DFT results

formula	symmetry	case	theory	remark	result	lab value
(10$\bar{1}$0)-oriented CaZnO$_{2}$ surface	P3$_{1}$21	6.3 Å thick film	PBEsol+D3(BJ)	doubtful: it includes the strain energy of another functional's geometry	specific surface energy 1.46 J/m²	-
(11$\bar{2}$0)-oriented YTlSSe surface	P6$_{3}$mc	4.0 Å thick film	HISS	-	electron affinity 2.55 eV	-
BaRuPtO$_{6}$	P312	neutral $\mathrm{Cu_{i}}$, pure-element reservoirs, 27-atom supercell	SevenNet-l3i5 (machine-learned potential)	doubtful	energy of formation 0.02 eV	-
InGa$_{2}$P$_{3}$	Pm	$\mathrm{Se_{P}}$ (site 6 of 6), 1 in every 12 substituted	r²SCAN	doubtful	substitution energy E$_{sub}$ 0.58 eV	-
(11$\bar{2}$0)-oriented K$_{2}$CuCoH$_{6}$ surface	P$\bar{3}$m1	11.1 Å thick film	HSE06	-	electron affinity 1.57 eV	-
Pt$_{3}$Si	Pnma	-	r²SCAN	-	unit-cell parameter a 5.659 angstrom; unit-cell parameter b 7.570 angstrom; lattice parameter c 5.543 angstrom	-
(11$\bar{2}$0)-oriented FrLuS$_{2}$ surface	P6$_{3}$/mmc	6.0 Å thick film	HSE06	-	computed smallest direct gap 2.626 eV	-
BaCu$_{2}$GeSe$_{4}$	P3$_{1}$21	-	LDA	doubtful: it includes the strain energy of another functional's geometry	ΔH$_{f}$ -0.71 eV per atom	-
pyrite-type ZnO$_{2}$	-	$\mathrm{As_{Zn}}$, 1 in every 16 substituted	optB88-vdW	-	computed widest gap in the density of states around E$_{F}$ 1.598 eV; computed gap between the highest occupied and lowest unoccupied levels 0.000 eV	ZnO2 (Pa-3): band gap 4.6 eV (nanostructure, optical absorption)
AgFeO$_{2}$	C2/c	-	PBEsol	-	unit-cell parameter a 12.77 angstrom; unit-cell parameter b 2.736 angstrom; lattice parameter c 5.160 angstrom; density 7.511 g/cm³; ⟨d$_{NN}$⟩ 1.967 angstrom; β (conventional cell) 106.2 degrees	AgFeO2 (delafossite, R-3m): density 6.39 g/cm³ (single crystal, Berman balance in toluene)
Ta$_{2}$MnIn	P4/mmm	-	PBEsol	-	electronic density of states near the Fermi level (within about 0.4 eV) 0.717 states/eV per atom	-
TiNb	P4/nmm	-	r²SCAN	-	electronic density of states near the Fermi level (within about 0.2 eV) 1.564 states/eV per atom; Fermi-surface average of v$_{F}$ 3.446 10⁵ m/s	-
(0001)-oriented Ta$_{4}$Mo$_{3}$ surface	R$\bar{3}$m	6.5 Å thick film	HSE03	doubtful: it includes the strain energy of another functional's geometry	specific surface energy 3.20 J/m²	-
(100)-oriented Si surface	C2/m	12.0 Å thick hydrogen-passivated film	r²SCAN+rVV10	-	electron affinity 3.62 eV	-
CuAl$_{2}$O$_{4}$ spinel	-	$\mathrm{P_{O}}$, 1 in every 16 substituted	PBEsol	-	average distance from the impurity site to the 4 nearest atoms 2.278 angstrom; atomic volume change ΔΩ/Ω$_{0}$ 3.897 %	-
CaMg$_{5}$AlIn	C2/c	-	HSE06	-	computed E$_{g}$ 0.00 eV	-
Rb$_{2}$KTlBr$_{4}$	P2/m	neutral $\mathrm{V_{Rb}}$ (site 2 of 2), 32 atoms/cell	r²SCAN	-	total magnetization of the cell 1 μ_B; maximum local spin moment 0.069 μ_B	-
Zr$_{4}$NbC$_{4}$	I4/m	$\mathrm{Hf_{Zr}}$, 1 in every 16 substituted	HISS	-	electronic density of states near the Fermi level (within about 0.4 eV) 0.349 states/eV per atom	-
AgInHfS3	Cmcm	(110) surface, 3.5 Å film	r²SCAN	-	specific surface energy 0.82 J/m²	-
(100)-oriented RhNiP surface	P4/nmm	3.5 Å thick film	r²SCAN	-	⟨d$_{NN}$⟩ 2.225 angstrom; film thickness measured between the outermost atomic centers 1.862 angstrom; shortest nearest-neighbor distance 2.194 angstrom	-
(110)-oriented Ti$_{2}$TaNb$_{8}$ surface	C2/m	8.6 Å thick film	HSE06	-	computed E$_{g}$ 0.00 eV	-
ScNi6P4	P-6m2	neutral P vacancy (9-fold site), 33-atom cell, from the pure elements	PBEsol	-	energy of formation 2.41 eV	-
Mg$_{3}$ZnMo$_{4}$O$_{16}$	C2	-	r²SCAN	-	ΔH$_{f}$ -2.41 eV per atom	-
As$_{2}$Te$_{3}$	-	$\mathrm{Cl_{Te}}$ (3-fold site) in a sheet, dopant: Cl, 8.33%	optPBE-vdW	doubtful	electron work function 4.62 eV	-
KTlTe$_{2}$	I4/mcm	-	PBEsol	-	elastic modulus C$_{44}$ 5.48 GPa; ν$_{VRH}$ 0.297; longitudinal acoustic velocity (polycrystalline average) 2.215 km/s; aggregate shear-wave velocity V$_{S}$ 1.191 km/s; elastic-constant Debye temperature T$_{D}$ 122.7 K	-
ScZrNi4Ga2	Amm2	-	HSE06	-	atomic volume 14.4 Å³/atom	-
B4PAsSb2	Pmm2	N substituting for As, 1 in 8	LDA	doubtful: it includes the strain energy of another functional's geometry	substitution energy E$_{sub}$ 1.14 eV	-
IrNiGe2Si2	R-3m	Bi substituting for Ge, 1 in 8	TM	doubtful: it includes the strain energy of another functional's geometry	substitution energy E$_{sub}$ 1.72 eV	-
Pt$_{6}$CuAgZn	Fmm2	-	HSE06	-	computed E$_{g}$ 0.00 eV	-
RbLiHgF6	P312	-	MS-B86bl	-	electronic density of states near the Fermi level (within about 0.4 eV) 0.607 states/eV per atom	-
hP12-WB$_{2}$	P6$_{3}$/mmc	$\mathrm{Pd_{W}}$, dopant: Pd, 6.25%	PBEsol	-	electronic density of states near the Fermi level (within about 0.4 eV) 0.269 states/eV per atom	-
CaMg$_{6}$Cu$_{6}$	C2/m	$\mathrm{Fe_{Cu}}$ (site 2 of 2), 1 in every 12 substituted	r²SCAN	-	substitution energy E$_{sub}$ 0.74 eV	-